Simulation summary

* cubic CsRbMn2H6 (space group Fm-3m, #225): r²SCAN+rVV10 calculated band gap Eg 1.26 eV
* tetragonal TlBi2O4Br (space group P4/nmm, #129): HSE06 calculated band gap Eg 0.00 eV
* Ca3Zn2P2H4 (space group I4/mmm): PBE calculated band gap Eg 1.02 eV
* rhombohedral W8AlGe (space group R-3m, #166): PBE calculated band gap Eg 0.00 eV
* monoclinic Ge(SeO3)2 (space group P2_1/c, #14): HSE06 calculated band gap Eg 5.83 eV [measured: band gap = 5.27 eV (powder, optical diffuse reflectance)]
* orthorhombic La3SmAl2 (space group Pmc2_1, #26): r2SCAN (remark: 4f levels left out) calculated band gap Eg 0.00 eV
* rhombohedral BiGeTe3 (space group R-3, #148): LDA calculated band gap Eg 0.00 eV
* monoclinic Na3CuF4 (space group Cm, #8): r²SCAN+rVV10 calculated band gap Eg 1.78 eV
* trigonal BiCuS2 (space group P3m1, #156): HSE06 calculated band gap Eg 1.05 eV [measured: BiCuS2 (Pnma): band gap = 1.65 eV]
* InCr3Se2S4 (space group Imm2): r2SCAN calculated band gap Eg 0.30 eV
* tetragonal NaAlGeSe4 (space group I-4, #82): HSE06 calculated band gap Eg 2.92 eV
* monoclinic LaB3O6 (lanthanum metaborate) (space group C2/c, #15): r²SCAN+rVV10 calculated band gap Eg 5.54 eV
* tetragonal Sr2CuGaO3S (space group P4/nmm, #129): HSE06 calculated band gap Eg 2.06 eV [measured: band gap = 2.43 eV (powder, diffuse reflectance)]
* rhombohedral LiPF6 (lithium hexafluorophosphate) (space group R-3, #148), start: r²SCAN: GW (G0W0 from r²SCAN) calculated band gap Eg 14.25 eV
* hexagonal U2TaN3 (space group P6_3/mmc, #194): r2SCAN calculated band gap Eg 0.00 eV
* monoclinic Na2CdO2 (space group C2, #5): r2SCAN calculated band gap Eg 1.37 eV
* triclinic TaI3Br2 (space group P-1, #2): HSE06 calculated band gap Eg 2.02 eV
* Tl3NbTe4 (space group I-43m): HSE06 with spin-orbit coupling calculated band gap Eg 1.54 eV
* LuHSe (space group P-6m2): r2SCAN calculated band gap Eg 1.89 eV
* hexagonal Mn2SnSb (space group P6_3/mmc, #194): r2SCAN calculated band gap Eg 0.00 eV
* Na2Pb2S3 (space group I213): DD-r²SCANH with spin-orbit coupling calculated band gap Eg 1.36 eV
* SrCo3O6 (space group C2/m): r2SCAN calculated band gap Eg 0.00 eV
* NaAuS4O14 (space group P21/c): DD-r²SCANH with spin-orbit coupling calculated band gap Eg 6.11 eV
* hexagonal KCdAs (space group P6_3/mmc, #194): HSEsol calculated band gap Eg 0.48 eV